DFT results

monoclinic UInSr2O6 (P21/c) by r2SCAN+U -> calculated least direct gap 2.63 eV, calculated band gap with spin-orbit coupling 2.40 eV
C9H12O8Zn (P-1) by r2SCAN+rVV10 -> bulk modulus 23 GPa
tetragonal BiSnSr4 (P4/mmm) by DFT (r2SCAN) -> formation energy -0.82 eV per atom
BaSr4Zn2 (Cmmm) by DFT (r2SCAN) -> nearest neighbours (Zn–Zn) 2.39 Å, nearest neighbours (Sr–Zn) 3.34 Å, nearest neighbours (Ba–Sr) 4.11 Å
tetragonal RhCoVGe (I-4m2) by DFT (r2SCAN) -> interband ε2 (3 eV) 25, interband ε2 (5 eV) 10
rhombohedral As8Se9 (R-3m) by r2SCAN+rVV10 -> colour CIELAB (L*) 83, colour CIELAB (a*) -1, colour CIELAB (b*) -5, colour CIELAB (C*) 5
monoclinic C4H10N2O10Zn (C2/c) by r2SCAN+rVV10 -> gap slope with pressure -33.5 meV/GPa, calculated gap slope with log volume 0.85 eV, calculated least direct gap slope with log volume 0.74 eV, hydrostatic bulk modulus 25.4 GPa
In3Sn (C2/m) by DFT (r2SCAN) -> colour CIELAB (L*) 95, colour CIELAB (a*) 0.00, colour CIELAB (b*) 0.00, colour CIELAB (C*) 0.00
triclinic Li3FeVP4O14 (P1) by r2SCAN+U -> volume 11.7 Å³ per atom
C32H36N8O2Tl2 (P-1) by r2SCAN+rVV10 -> elastic constant (C45) -1.9 GPa, elastic constant (C46) -1.0 GPa, elastic constant (C56) -1.2 GPa
Nb2NiSeS4 (Cmcm) by r2SCAN+rVV10 -> nearest neighbours (Ni–S) 2.19 Å, nearest neighbours (Ni–Se) 2.35 Å, nearest neighbours (Nb–S) 2.43 Å
monoclinic NbTe4Br (C2/c) by r2SCAN+rVV10 -> mean Bader charge (Nb) 1.23 e, mean Bader charge (Te) -0.18 e, mean Bader charge (Br) -0.53 e
tetragonal Ga5CoLu (P4/mmm) by DFT (r2SCAN) -> reflectance (450 nm) 63 %, reflectance (550 nm) 52 %, reflectance (633 nm) 51 %, reflectance (650 nm) 51 %
CrV2MoO6 (R3) by r2SCAN+U shifted to the HSE06 gap -> refractive index at 589 nm (across c) 2.61, refractive index at 589 nm (along c) 2.68
tetragonal ZnSrBaN2 (I4mm) by DFT (r2SCAN) -> formation energy -0.64 eV per atom
monoclinic AcNaRb2Cl6 (P21/c) by r2SCAN+rVV10 -> energy above hull 61 meV/atom, cohesive energy 3.94 eV/atom, density 3.32 g/cm³, formation energy with spin-orbit coupling -2.493 eV/atom
cubic ScAgFr2F6 (Fm-3m) by hybrid DFT (HSE06) -> calculated least direct gap 5.79 eV, calculated band gap with spin-orbit coupling 5.47 eV, calculated least direct gap with spin-orbit coupling 5.69 eV
Nb2VFe5B2 (P4/mbm) by DFT (r2SCAN) -> states at the Fermi level per eV per atom of its element (Nb 4d) 0.31, states at the Fermi level per eV per atom of its element (V 3d) 0.28, states at the Fermi level per eV per atom of its element (Fe 3d) 0.46, states at the Fermi level per eV per atom of its element (B 2p) 0.086
tetragonal Zr2Sb (I4/mmm) by DFT (r2SCAN) -> permittivity at 633 nm (ε1) -3.2, permittivity at 633 nm (ε2) 16
trigonal ZrFe2Ba3O8 (P-3m1) by r2SCAN+U -> bulk over shear modulus 2.10, longitudinal sound speed 5.47 km/s, transverse sound speed 2.95 km/s, mean sound speed 3.29 km/s, Debye temperature 389 K, minimum lattice thermal conductivity 1.0 W/(m K)
tetragonal YCaSe2F (P4/nmm) by DFT (r2SCAN) -> electron mass (in the ab plane) 0.24 m_e
rhombohedral SrZnSe2O8 (R-3) by DFT (r2SCAN) -> calculated band gap 3.97 eV
tetragonal PdNi4La2As3 (P-4m2) by DFT (r2SCAN) -> states at the Fermi level 0.65 per eV per atom
Fr2AgSbBr6 (Fm-3m) by r2SCAN+rVV10 -> highest NQR line (Br) 115 MHz
monoclinic RuSiON5H12F7 (Pc) by r2SCAN+rVV10 -> mean Bader charge (Ru) 1.65 e, mean Bader charge (Si) 3.41 e, mean Bader charge (O) -0.37 e, mean Bader charge (N) -0.88 e, mean Bader charge (H) 0.47 e, mean Bader charge (F) -0.84 e
monoclinic Sn2Na6Se7 (C2/c) by hybrid DFT (HSE06) -> calculated band gap 2.41 eV
tetragonal HgLiCsTe2 (I-4m2) by r2SCAN+rVV10 shifted to the HSE06 gap -> calculated onset above band gap 0.06 eV, onset of direct absorption at 10 per μm 2.43 eV, direct absorption at 589 nm 5.5 per μm, efficiency of an ideal solar cell 0.5 μm thick by direct absorption 29.5 %
orthorhombic AlZr2Hf3 (Cmmm) by DFT (r2SCAN) -> states at the Fermi level 0.94 per eV per atom
orthorhombic InMg2PN4 (Pmn21) by DFT (r2SCAN) -> elastic constant (C11) 288 GPa, elastic constant (C12) 107 GPa, elastic constant (C13) 92.3 GPa, elastic constant (C22) 268 GPa, elastic constant (C23) 83.9 GPa, elastic constant (C33) 289 GPa
triclinic C22H16N2O8 (P-1) by r2SCAN+rVV10 -> volume 9.3 Å³ per atom; vs measured: volume = 9.88 Å³/atom (293 K, diffraction)
rhombohedral Al3RhZr2 (R-3m) by DFT (r2SCAN) -> mean Bader basin volume (Zr) 16.1 Å³, mean Bader basin volume (Rh) 28.4 Å³, mean Bader basin volume (Al) 13.9 Å³
monoclinic Ag6PdY2 (C2/m) by DFT (r2SCAN) -> width of hyperbolic range 0.00 eV, mean interband ε2 from 800 to 2500 nm 29